Computed values

We ran rVV10 on a 2D sheet of CrPS4 (+1% biaxial strain in its plane) and found that its largest atomic spin magnetic moment is 2.792 Bohr magnetons. When monoclinic Ag2NiP2O7 [C2/c] is calculated with PBE+U, the largest atomic spin magnetic moment is 1.810 Bohr magnetons. We ran PBE+U on orthorhombic Ba4CoMoO8 [Cmmm] and found that its largest atomic spin magnetic moment is 2.710 Bohr magnetons. We ran r2SCAN meta-GGA on Cd2CrO4 [Pbam] and found that its largest atomic spin magnetic moment is 2.140 Bohr magnetons. We ran r2SCAN meta-GGA on Li5Fe2Ni3O10 [P-1] and found that its largest atomic spin magnetic moment is 3.400 Bohr magnetons. We ran HSE06 hybrid DFT on a 2D sheet of VSe2 (+2.4% biaxial strain in its plane) (remark: not the ground state) and found that its largest atomic spin magnetic moment is 1.339 Bohr magnetons. We ran PBE+U on Mg23Eu6B [Fm-3m] and found that its largest atomic spin magnetic moment is 6.780 Bohr magnetons. We ran DFT (PBEsol) on orthorhombic FeNiF4 [Cmmm] and found that its largest atomic spin magnetic moment is 3.650 Bohr magnetons. We ran DFT (PBE) on rhombohedral InCrO3 [R3c] (-2% biaxial strain in the (10-10) plane) and found that its largest atomic spin magnetic moment is 2.384 Bohr magnetons, its ΔE vs. the undeformed cell is 8.245 meV atom⁻¹ and its avg. in-plane stress (+ = tension) is -5.544 GPa. In experiments on unstrained InCrO3 (Pnma), the ordered moment is 2.5 μB (for Cr, 1.5 K, neutron powder diffraction). When orthorhombic CsTi3VO9 [Pmn21] is calculated with PBE+U, the largest atomic spin magnetic moment is 0.000 Bohr magnetons. When cubic CuAlCr4S8 [F-43m] (+2% uniaxial strain along [111], other dimensions held) is calculated with DFT (PBE), the largest atomic spin magnetic moment is 2.921 Bohr magnetons, the ΔE vs. the undeformed cell is 3.148 meV atom⁻¹ and the σ_uniaxial (tensile > 0) is 3.018 GPa. Measurements on unstrained CuAlCr4S8 (F-43m) find an ordered moment of 2.2 μB (for Cr, 2 K, powder neutron diffraction). When monoclinic NiPS3 [C2/m] (+3% biaxial strain in the (001) plane) is calculated with vdW-DF-cx, the largest atomic spin magnetic moment is 1.040 Bohr magnetons. Experimentally, unstrained NiPS3 (monoclinic layered honeycomb, C2/m) has an ordered moment of 1.05 μB (for Ni, quoted from earlier experiment). We ran LDA (VWN) on FeOCl [P2/c] and found that its largest atomic spin magnetic moment is 3.412 Bohr magnetons. When WTi2ReS8 [P-6m2] (+1.6% biaxial strain in the (0001) plane) is calculated with DFT-LDA, the largest atomic spin magnetic moment is 0.000 Bohr magnetons. We ran DFT (PBE) on monoclinic Li2MnFeO4 [P2] (-1.5% biaxial strain in the (001) plane) and found that its largest atomic spin magnetic moment is 3.502 Bohr magnetons and its ΔE vs. the undeformed cell is 2.741 meV atom⁻¹. When orthorhombic LiFeHf2O6 [Amm2] is calculated with LAK (remark: not the ground state), the largest atomic spin magnetic moment is 4.071 Bohr magnetons.